First-principles data

* NaAgF4 (I4/mcm): G0W0@r²SCAN, before the exciton calculated G₀W₀ quasiparticle gap (excitonic effects neglected) 5.15 eV
* ZrTaC2 (R-3m): r2SCAN meta-GGA calculated energy band gap 0.00 eV
* CsCuCoF$_{6}$ (C2/c): r2SCAN meta-GGA E$_{f}$ -2.34 eV per atom
* In$_{2}$GeTe (I$\bar{4}$2d): r²SCAN+rVV10 shear modulus 21 GPa, elastic modulus (E) 54 GPa
* Ba$_{3}$Ga$_{4}$O$_{9}$ (P$\bar{1}$), (100)-oriented surface: r2SCAN meta-GGA ionization energy 4.76 eV
* RbGd$_{2}$CuTe$_{4}$ (Cmcm): r2SCAN meta-GGA D$_{calc}$ 6.14 g cm⁻³, signed distance to the hull of all other phases (positive above) -4 meV atom⁻¹, energy of cohesion 4.08 eV per atom
* CoPt3O6 (Cmmm), (021) surface: r2SCAN meta-GGA surface energy 1.35 J/m^2
* Sc$_{3}$Al (P6$_{3}$/mmc), pH: 7: a Pourbaix diagram (r²SCAN, with tabulated energies of ions and oxides) aqueous decomposition free energy ΔG$_{pbx}$ at 1.23 V and pH 7 8.84 eV per atom, fraction of atoms, not counting oxygen and hydrogen, that pass into solution or the gas phase at pH 7 and a potential of 1.23 V 0.00 %, volume ratio of oxygen-containing solid products to the parent phase at pH 7 and 1.23 V 1.6
* U2AsN2 (P-3m1): r2SCAN meta-GGA magnetization M 0.60 μB/atom
* L12 TaCo3 (Pm-3m): the RPA on formation and cohesion (on r²SCAN's orbitals) (remark: from ferromagnetic hcp Co) formation energy in the random phase approximation -0.11 eV per atom
* Te$_{4}$O$_{9}$ (R$\bar{3}$): r²SCAN+rVV10 shear modulus 30 GPa, elastic modulus (E) 76 GPa
* Zr2CoCuSn2 (I-42d): r2SCAN meta-GGA magnetization M 0.00 μB/atom